DFT results

Compound  Space group  Functional  Result  measured
Co8AlSi4  R-3m  DFT-PBEsol  net spin moment 0.48 μ_B/atom  -
Heusler Rh2MnSn  -  DFT (r2SCAN)  mean atomic volume 15.3 Å³ per atom  volume 15.20 Å³/atom (diffraction)